GFN1-xTB (tight binding) predicts that In<sub>3</sub>Ga<sub>2</sub>AlP<sub>6</sub> in Cm, monoclinic (remark: without LO-TO splitting) has a highest Γ-point phonon frequency of 387 cm-1.
PBE+D3(BJ) gives PbF<sub>4</sub> in I4/mmm, tetragonal (cell parameters taken from SnF<sub>4</sub>) (remark: doubtful; without LO-TO splitting) a highest Γ-point phonon frequency of 610 cm-1.
DFT-PBEsol gives GaAl<sub>3</sub>N<sub>4</sub> in P-43m, cubic (remark: without LO-TO splitting) a highest Γ-point phonon frequency of 703 cm-1.
vdW-DF-cx predicts that cubic GaAs (uniaxial [111] strain of +2%) (remark: without LO-TO splitting) has a highest Γ-point phonon frequency of 259 cm-1. When unstrained GaAs (F-43m) is measured, the highest zone-centre phonon is 268.2 cm⁻¹ (far-infrared ellipsometry).
PET-MAD-S 1.6 (machine-learned potential) gives W<sub>2</sub>MoO<sub>9</sub> in Cmmm, orthorhombic (remark: without LO-TO splitting) a highest Γ-point phonon frequency of 928 cm-1.
DFT-PBE predicts that TaP in P-6m2 (remark: without LO-TO splitting) has a highest Γ-point phonon frequency of 360 cm-1. In experiments on TaP (I41md), the highest zone-centre phonon is 411 cm⁻¹ (single crystal, Raman at room temperature).
SevenNet-0 (machine-learned potential) gives CrZrCN in R3m, rhombohedral (remark: not the ground state; without LO-TO splitting) a highest Γ-point phonon frequency of 573 cm-1.
SevenNet-0+D3(BJ) (machine-learned potential) predicts that tetradymite-type Sb<sub>2</sub>SeTe<sub>2</sub> (uniaxial strain ∥ [11-20]: +2.25%, transverse dimensions constant) (remark: without LO-TO splitting) has a highest Γ-point phonon frequency of 171 cm-1. In experiments on unstrained Sb2SeTe2 (rhombohedral tetradymite-type, R-3m), the highest zone-centre phonon is 168 cm⁻¹ (300 K, polarised micro-Raman).
DFT-PBE predicts that CrMoN2 in P-3m1 (remark: doubtful; without LO-TO splitting) has a highest Γ-point phonon frequency of 619 cm-1.
DFT-PBEsol gives Mg2CdZnSe4 in Pm (remark: without LO-TO splitting) a highest Γ-point phonon frequency of 306 cm-1.
PET-MAD-S 1.6 (machine-learned potential) gives MgSn<sub>2</sub>Zn<sub>5</sub>Te<sub>8</sub> in P3m1, trigonal (remark: without LO-TO splitting) a highest Γ-point phonon frequency of 262 cm-1.
optB88-vdW gives AuAlTeSe in Pmm2, orthorhombic (remark: without LO-TO splitting) a highest Γ-point phonon frequency of 273 cm-1.